First-principles data

[DFT (r2SCAN)] LaSc2Ge3 [P-1, triclinic]: calculated band gap = 0.0 eV
[hybrid DFT (HSE06)] RbBF4 [Pnma, orthorhombic]: calculated band gap = 10.3 eV
[DFT (r2SCAN)] CoRh3O6 [R3m, rhombohedral]: calculated band gap = 0.0 eV
[DFT (r2SCAN)] ZnGa2GeN4 [Pc, monoclinic]: calculated band gap = 2.3 eV [measured: ZnGa2GeN4 (alloy, P63mc): band gap = 3.02 eV]
[DFT (r2SCAN)] Fe5Si2S [R-3m, rhombohedral]: calculated band gap = 0.0 eV
[DFT-PBEsol] Ir2OsO6 [P42/mnm]: calculated band gap = 0.0 eV
[hybrid DFT (HSE06)] ZrO2 [P63/mmc]: calculated band gap = 2.0 eV [measured: ZrO2 (P21/c): band gap = 5.5 eV]
[r2SCAN+U] Fe2CrO6 [R3m, rhombohedral]: calculated band gap = 2.1 eV
[DFT (r2SCAN)] Ba4Ga10Sb4O17 [P1, triclinic], NSP calculation: calculated band gap = 0.2 eV
[r2SCANh] MgZnBe4N4 [P2/m, monoclinic]: calculated band gap = 5.0 eV
[DFT-PBEsol] Ti2CrMn2C2 [I4/mmm]: calculated band gap = 0.0 eV
[hybrid DFT (HSE06)] TlInSiF6 [Fmm2, orthorhombic]: calculated band gap = 3.5 eV